NbMoS4 (P-6m2), Sc substituting for Nb, 1 in 4 / GFN1-xTB (tight binding) / density of states within about 0.4 eV of the Fermi level 0.381 states/eV per atom
SnMoS4 (P-6m2, hexagonal), indium substitutional on tin, 1 in 4 / PBE+D3(BJ) / substitution energy 0.18 eV
Ti3SeS2 (Cm) / PBEsol / lowest optical phonon at the zone centre (negative if imaginary) 163.1 cm⁻¹
HfGeSi4N8 (Pm) / MACE-MPA-0+D3(BJ) (machine-learned potential) (remark: doubtful: the cell is unstable against strain in DFT) / bulk modulus 199 GPa
In3P2As (P3m1, trigonal), (11-20) surface plane, 8.3 Å film / LDA / theoretical band gap 1.08 eV
ordered In0.5Ga0.5Se (P-3m1, trigonal), cadmium substitutional on gallium, under -1.2% of biaxial strain in the (0001) plane, 1 in 8 / MACE-MPA-0+D3(BJ) (machine-learned potential) / substitution energy 0.82 eV
bcc gold, (110) surface plane, 7.0 Å film / PBE / density of states within about 0.2 eV of the Fermi level 0.319 states/eV per atom
ordered Na0.5Li0.5AuGe (Imm2, orthorhombic), neutral gold vacancy, 24-atom cell, from the pure elements / PBE (remark: doubtful: it includes the strain energy of another functional's geometry) / formation energy 1.16 eV
Cd2ZnSeTe2 (Imm2, orthorhombic), (010) surface plane, 4.4 Å film / PBE0@PBE / theoretical band gap 3.02 eV
B3 aluminium phosphide, (110) surface plane, 11.6 Å film / PBE / electron affinity 4.48 eV
L10 NiCu, (110) surface plane, 8.7 Å film / PBE / work function 4.91 eV
ordered Mg0.5Zn0.5O (P3m1, trigonal), (11-20) surface plane, 8.2 Å film / PBE+D3 / theoretical band gap 2.17 eV [measured: Mg0.5Zn0.5O (alloy): band gap = 4.5 eV (film, metastable solid solution)]
ordered SrHf0.25Ti0.25Zr0.5O3 (P4/m, tetragonal) / r2SCAN / formation energy -3.56 eV/atom
wurtzite boron nitride / MACE-MPA-0 (machine-learned potential) / volume 5.9 Å³/atom [measured: BN (F-43m): volume = 5.91 Å³/atom (diffraction)]
titanium dihydride (TiH2), (111) slab, about 8 Å thick / optB86b-vdW / work function 4.34 eV
InGa3Te4 (P3m1) / rev-vdW-DF2 / density of states within about 0.4 eV of the Fermi level 0.040 states/eV per atom
disodium sulfide (Na2S) (Pnma, orthorhombic) / PBE+D4 (remark: doubtful: it includes the strain energy of another functional's geometry) / formation energy -1.08 eV/atom [measured: Na2S (Fm-3m): formation enthalpy = -365 kJ/mol, or -1.26 eV/atom (298 K, thermochemical tables)]
lanthanum orthotantalate (LaTaO4) (C2/c, monoclinic), (010) surface plane, 5.7 Å film / PBE0@PBE (remark: doubtful) / theoretical smallest direct gap 7.562 eV
ordered W0.5Mo0.5N (P3m1, trigonal) / SevenNet-0 (machine-learned potential) / volume 12.0 Å³/atom
ordered Sn0.5Ge0.5Bi2Se4, two-dimensional crystal / LDA / theoretical gap between filled and empty levels 0.000 eV
Co4NiSi10 (C2/m, monoclinic) / vdW-DF-cx / density of states within about 0.4 eV of the Fermi level 0.291 states/eV per atom
Ni2GeSi (Pmc21) / PBEsol / density of states within about 0.2 eV of the Fermi level 0.301 states/eV per atom
wurtzite cadmium(II) sulfide, (10-10) surface plane, 10.7 Å film / HSE06 / ionization potential 6.55 eV [measured: CdS (P63mc): ionisation energy = 7.21 eV]
Sr2TiSnO6 (P4/mbm, tetragonal), (100) surface plane, 11.3 Å film / r2SCAN / theoretical band gap 2.95 eV